Simulation summary

Q: What does DFT-r2SCAN give for Co7Ge2Si2 (P3m1)?
A: The magnetic moment per atom is 0.48 Bohr magnetons per atom.

Q: What does DFT-PBEsol give for Co4B3 (C2/c)?
A: The magnetic moment per atom is 0.14 Bohr magnetons per atom.

In experiments on unstrained Ni0.75Au0.25 (alloy, Fm-3m), the saturation moment per atom is 0.32 μB (quenched solid solution, from saturation magnetisation extrapolated to 0 K).
Task: estimate the DFT (LDA) result for AuNi3 (R-3m) (shear strain of +0.75% between the [1-100] and [11-20] directions).
Answer: magnetic moment per atom 0.43 Bohr magnetons per atom

Q: What does DFT-PBE give for PtCo6Fe (P4/mmm) (ε_biax = +1.5% in the (110) plane, all other strains zero)?
A: The magnetic moment per atom is 1.62 Bohr magnetons per atom.

Q: What does DFT-r2SCAN give for Mn4CuLiS8 (F-43m)?
A: The magnetic moment per atom is 0.99 Bohr magnetons per atom.

Task: estimate the DFT-PBE result for Ni2FeB3 (C2/m) (shear strain of +0.75% between the [100] and [010] directions).
Answer: magnetic moment per atom 0.12 Bohr magnetons per atom

Task: estimate the DFT-HSE06 result for TaPb2FeO6 (Fm-3m) (remark: not the ground state).
Answer: magnetic moment per atom 0.50 Bohr magnetons per atom

Q: What does DFT-PBEsol give for a two-dimensional (2D) nanosheet of VWZr2Se8?
A: The magnetic moment per atom is 0.10 Bohr magnetons per atom.

Task: estimate the DFT-PBEsol result for ZnCo3F8 (P2/m) ([010] axis strained uniaxially by +3%).
Answer: magnetic moment per atom 0.75 Bohr magnetons per atom

Experiment gives unstrained Mn2YBaO5 (P4/nmm) a saturation moment per atom of 0.1056 μB (powder, magnetization).
Task: estimate the DFT-PBEsol result for Mn2YBaO5 (P4/mmm) ([001] axis strained uniaxially by -1.2%) (remark: not the ground state).
Answer: magnetic moment per atom 0.82 Bohr magnetons per atom

Q: What does DFT-PBEsol give for RuCo (R-3m) (remark: doubtful)?
A: The magnetic moment per atom is 0.29 Bohr magnetons per atom.

Task: estimate the DFT-PBE result for AlPtCoTi (Pmmm).
Answer: magnetic moment per atom 0.23 Bohr magnetons per atom

Q: What does DFT-HSE06 give for alpha-VSr2O4?
A: The magnetic moment per atom is 0.14 Bohr magnetons per atom.

Task: estimate the DFT-r2SCAN result for Cr2Tl2As2O7 (P1).
Answer: magnetic moment per atom 0.46 Bohr magnetons per atom

When Ni0.5Pt0.5 (alloy, Fm-3m) is measured, the saturation moment per atom is 0.22 μB (average moment per atom).
Task: estimate the DFT-PBE result for PtNi (R-3m).
Answer: magnetic moment per atom 0.46 Bohr magnetons per atom

Task: estimate the DFT-r2SCAN result for ordered ReS1.5Te0.5 (P3m1).
Answer: magnetic moment per atom 0.10 Bohr magnetons per atom

Task: estimate the RPBE result for VMoN2 (P4/mmm).
Answer: magnetic moment per atom 0.17 Bohr magnetons per atom

Task: estimate the DFT-PBEsol result for Co2HfSc (Pm-3m) (remark: doubtful).
Answer: magnetic moment per atom 0.20 Bohr magnetons per atom

In the lab, BiFeO3 (perovskite) shows a saturation moment per atom of 0.01 μB (in a saturating field, 5 K, weak ferromagnetism of canted antiferromagnet, epitaxial film, SQUID magnetometry).
Q: What does PBE0 give for rhombohedral BiFeO3 (R3c) (at 10 GPa)?
A: The magnetic moment per atom is 0.00 Bohr magnetons per atom.

Task: estimate the PBE+U result for PbFe2Sb3O8 (Ama2).
Answer: magnetic moment per atom 0.07 Bohr magnetons per atom

Q: What does rSCAN give for a two-dimensional (2D) nanosheet of SnNiO2Cl2?
A: The magnetic moment per atom is 0.33 Bohr magnetons per atom.

Task: estimate the PBE0 result for K2MgCrF6 (I4/mmm) (at 10 GPa).
Answer: magnetic moment per atom 0.40 Bohr magnetons per atom

Task: estimate the PBE+U result for Mn2Cr2Sb2O9 (P-3c1).
Answer: magnetic moment per atom 1.01 Bohr magnetons per atom

Task: estimate the DFT-PBE result for Co2Mn3O5 (R-3m) (biaxial ε∥ = -1.5%, (11-20) plane).
Answer: magnetic moment per atom 1.83 Bohr magnetons per atom

Task: estimate the r2SCAN+rVV10 result for NiO8ICl (R3).
Answer: magnetic moment per atom 0.18 Bohr magnetons per atom

Q: What does BLYP give for Mn2CsB2 (I4/mmm) (lattice fixed to that of CsMn2P2)?
A: The magnetic moment per atom is 0.68 Bohr magnetons per atom.

Task: estimate the DFT-PBE result for CoFeO2 (P4/mmm) (biaxial ε∥ = +1.5%, (001) plane) (remark: not the ground state).
Answer: magnetic moment per atom 1.74 Bohr magnetons per atom

Task: estimate the DFT-PBEsol result for Sr2RuSnO6 (I4/m) (+0.8% uniaxial strain along [001]).
Answer: magnetic moment per atom 0.20 Bohr magnetons per atom

Q: What does DFT-PBEsol give for RuCo3Si4 (R3) (+4.5% biaxial strain in the (10-10) plane)?
A: The magnetic moment per atom is 0.11 Bohr magnetons per atom.

Task: estimate the DFT-r2SCAN result for PtCo2Fe2 (R3m).
Answer: magnetic moment per atom 1.99 Bohr magnetons per atom

Q: What does LDA (VWN) give for CrZr4C2N3 (I4/mmm) (lattice fixed to that of Zr4TiC2N3)?
A: The magnetic moment per atom is 0.26 Bohr magnetons per atom.

Task: estimate the LDA (VWN) result for NiPtCo2 (Pmmm).
Answer: magnetic moment per atom 1.12 Bohr magnetons per atom